First-principles data

According to LDA, hexagonal ditantalum nitride in P$\bar{3}$1m (+1.2% uniaxial strain parallel to [1$\bar{1}$00]) has a density of states N(E) averaged over approximately E$_F$ ± 0.2 eV of 0.362 states/eV per atom.
At the GGA-PBEsol level, TiP-type HfAs in P6$_3$/mmc (biaxially strained by +1% in the (0001) plane) shows a power reflection coefficient at 589 nm of 49.10 %, an index of refraction at 589 nm of 2.763, an extinction coefficient k at 589 nm of 2.748, an index of refraction at 193 nm of 1.909 and an extinction coefficient k at 193 nm of 2.387.
According to B1WC, Ba$_2$Sr$_2$Se$_3$Te in I4/mmm (at 8 gigapascals) has a computed direct band gap of 2.217 eV.
At the HSE06 level, Hf$_3$Ge$_2$ in P4/mbm (at 5 gigapascals) shows a V/N of 18 A^3/atom.
According to r²SCAN, GdOH in R$\bar{3}$m (biaxially strained by +3% in the (0001) plane) has a conduction-band effective mass of 0.74 m_0.
According to r²SCAN, AgCO$_3$ in R$\bar{3}$c (biaxially strained by +3% in the (0001) plane) has a unit-cell edge length a of 5.113 Å, a c lattice constant of 15.30 Å, a ρ of 4.829 g cm⁻³, an average nearest-neighbor distance of 1.496 Å, a shortest center-to-vertex distance in the Ag coordination polyhedron of 2.326 Å and a maximum first-shell Ag–neighbour separation r$_{max}$ of 2.326 Å.
At the MACE-MPA-0 (machine-learned potential) level, MgCeCu$_2$ in P6$_3$/mmc shows an enthalpy of formation of -0.1 eV per atom.
At the r²SCAN level, URuGa$_5$ in P4/mmm (remark: not the ground state) shows a net magnetic moment μ of 0.3 μB/atom.
At the PET-MAD-S 1.6+D3(BJ) (machine-learned potential) level, monoclinic Y2O3 in C2/m (+4.5% biaxial strain in the (010) plane) shows a V/N of 14 A^3/atom. Measurements on unstrained Y2O3 (Ia-3) find a volume of 14.87 Å³/atom (diffraction).
According to r²SCAN, PbGe2F6 in C2/m has an enthalpy of formation of -2.3 eV per atom.
At the r²SCAN+D3(BJ) level, B$_7$NAs$_6$ in I$\bar{4}$m2 shows a direction-averaged hole mass m$_h$ (harmonic mean) of 0.253 m_0.
According to r²SCAN, CoAl$_8$ in I4/mmm has a ρ of 3.418 g cm⁻³, an average nearest-neighbor distance of 2.661 Å, a unit-cell edge length a of 8.322 Å, a c lattice constant of 3.855 Å and an average nearest-neighbor distance at the 12-coordinate Co site of 2.682 Å.
At the r²SCAN level, HfTiNbSn in P4mm (biaxially strained by +1.6% in the (001) plane) shows a strain along the (001) plane normal of -1.452 %.
According to GGA-PBEsol, iron monostannide in P6/mmm (lattice fixed to that of FeGe) has an average nearest-neighbor distance of 2.443 Å and an average nearest-neighbor distance at the 6-coordinate Sn site of 2.444 Å.
At the GW (G0W0@r²SCAN) level, Li$_8$SnGeO$_8$ in Amm2 (shear strain of +1.5% between the [010] and [001] directions) shows a strong-absorption edge at α = 10 × 10⁴ cm⁻¹ of 6.364 eV, a power reflection coefficient at 589 nm of 5.947 %, an index of refraction at 589 nm of 1.645, an extinction coefficient k at 589 nm of 0.000, an index of refraction at 193 nm of 1.995 and an extinction coefficient k at 193 nm of 0.170.
According to GGA-PBEsol, potassium hexafluoroaluminate in I4/m (lattice fixed to that of Rb$_3$AlF$_6$) has a computed direct band gap of 6.058 eV.
At the PET-OMAD-S (machine-learned potential) level, Ti$_5$Nb$_4$Ir in P4/mmm (lattice fixed to that of Ti$_5$Mo$_4$Ir) shows a B$_0$ of 179 GPa.
According to r²SCAN, Gd$_2$CoAl$_4$Ge$_2$ in I4/mmm (remark: doubtful: it includes the strain energy of another functional's geometry) has an enthalpy of formation of -0.7 eV per atom.
At the TM level, Pt$_2$PdFe$_9$ in P4/mmm (-0.5% uniaxial strain parallel to [001]) shows a computed bandgap energy of 0.0 eV.
According to LDA, Pt$_2$S$_2$SeTe in P2$_1$/m has a density of states N(E) averaged over approximately E$_F$ ± 0.4 eV of 0.289 states/eV per atom.
According to TM, Ba3ScO in Pm-3m has a density of states N(E) averaged over approximately E$_F$ ± 0.2 eV of 1.703 states/eV per atom.
According to HSEsol, BaMn$_2$In$_2$ in I4/mmm has a net magnetic moment μ of 0.0 μB/atom.
According to r²SCAN, BaSn$_2$Te$_3$ in P$\bar{3}$m1 has a computed bandgap energy of 0.8 eV.
According to HSE06+D3, C$_4$H$_{20}$B$_4$Cl$_2$P$_2$O$_6$ in P$\bar{1}$ has a computed bandgap energy of 5.3 eV.